Task: estimate the GGA-PBEsol result for Co4PdNi [Amm2].
Answer: volume 11.2 Å³/atom

Q: What does EAM (force field) give for Pd2Pb [P6_3/mmc]?
A: The volume is 19.5 Å³/atom.

Q: What does GGA-PBEsol give for La3Pd2Ge4 [C2/m]?
A: The volume is 22.4 Å³/atom.

Q: What does PET-OMat-S (machine-learned potential) give for Pb2AlNbO6 [Fm-3m]?
A: The volume is 12.5 Å³/atom.

Q: What does GGA-PBEsol give for In2Ge2S7 [Fd-3m]?
A: The volume is 20.3 Å³/atom.

Q: What does PET-OMAD-S+D3(BJ) (machine-learned potential) give for Li2AgTaSeS3 [Cm] (Cm ordering, 100% unlike pairs)?
A: The volume is 24.7 Å³/atom.

Task: estimate the PET-OMat-S (machine-learned potential) result for ZrNi3Ge2 [P63/mmc].
Answer: volume 13.9 Å³/atom

Task: estimate the r²SCAN result for La2Sc3GaN6 [Pm].
Answer: volume 13.4 Å³/atom

Task: estimate the PET-OMat-S (machine-learned potential) result for YMn2SnSi [I4mm].
Answer: volume 18.1 Å³/atom

Task: estimate the rMS-RPBEl result for TiW2 [P6_3/mmc].
Answer: volume 17.1 Å³/atom

Task: estimate the PET-OMat-S (machine-learned potential) result for SrAg3 [R-3m].
Answer: volume 25.6 Å³/atom

Q: What does r²SCAN give for YSn2 [I4_1/amd]?
A: The volume is 28.6 Å³/atom.

Q: What does r²SCAN give for Na2CdGeSe2Te2 [Fmm2]?
A: The volume is 32.5 Å³/atom.

Task: estimate the PET-OMat-S (machine-learned potential) result for K3NaAg2SbBi [Pm] (Pm ordering, 48% unlike pairs).
Answer: volume 34.3 Å³/atom

Task: estimate the GGA-PBEsol result for In4NAsSb2 [P3m1].
Answer: volume 27.8 Å³/atom

Task: estimate the LDA result for Ti3Mo2Al [P4/mmm] (at 4 GPa).
Answer: volume 14.8 Å³/atom

Q: What does r²SCAN give for RbTe [Pbam]?
A: The volume is 40.3 Å³/atom.

Q: What does GGA-PBEsol give for Mn2Fe3Tl4 [P-3m1] (at 12 GPa)?
A: The volume is 15.1 Å³/atom.

When C15H10O2 (P-1) at ambient pressure is measured, the volume is 9.78 Å³/atom (296 K, diffraction).
Q: What does rVV10 give for C15H10O2 [P-1] (at 2 GPa) (remark: doubtful: the cell isn't fully relaxed)?
A: The volume is 8.4 Å³/atom.

Q: What does r²SCAN give for Cu3Au-type PtCu3 (-2% equibiaxial strain in (110))?
A: The volume is 12.3 Å³/atom.

Q: What does GGA-PBEsol give for ZrSeS [P-4m2] (uniaxially strained by +1% along [100])?
A: The volume is 24.0 Å³/atom.

Q: What does SevenNet-0+D3(BJ) (machine-learned potential) give for Cu2In2SiGeSe8 [C2]?
A: The volume is 24.5 Å³/atom.

Q: What does Stillinger-Weber (force field) give for HgCdSeTe [Pmn2_1]?
A: The volume is 30.6 Å³/atom.

Task: estimate the SevenNet-l3i5 (machine-learned potential) result for Ge2Te5 [C2/m].
Answer: volume 31.9 Å³/atom

Task: estimate the PET-OMAD-S (machine-learned potential) result for AgZnIn2 [R-3m] (+1.2% equibiaxial strain in (0001)).
Answer: volume 20.3 Å³/atom

Task: estimate the GGA-PBEsol result for Ge6SSe2Te3 [C2/m].
Answer: volume 23.1 Å³/atom

Task: estimate the r²SCAN result for ScInGaAlAs4 [Pm] (at 0.5 GPa).
Answer: volume 25.4 Å³/atom

Task: estimate the GGA-PBEsol result for MnFePt2Ni4 [Pmm2] (-0.8% equibiaxial strain in (001)).
Answer: volume 12.0 Å³/atom

Task: estimate the SCAN result for Mg2NiCd [Fm-3m].
Answer: volume 16.6 Å³/atom

Q: What does GFN1-xTB (tight binding) give for MoSi3C4 [Amm2] (at 6 GPa)?
A: The volume is 11.6 Å³/atom.

Task: estimate the optB86b-vdW result for HgGaTe2 [I4/mcm].
Answer: volume 28.1 Å³/atom

Task: estimate the GGA-PBEsol result for TlSe-type InGaTe2.
Answer: volume 28.5 Å³/atom